At the HSE06 level, bismuth tungsten oxide (No. 41) (-4.5% biaxial strain in the (001) plane) shows a volume of 13.1 Å3/atom. In the lab, unstrained Bi2WO6 (Pca21) shows a volume of 13.55 Å³/atom (diffraction).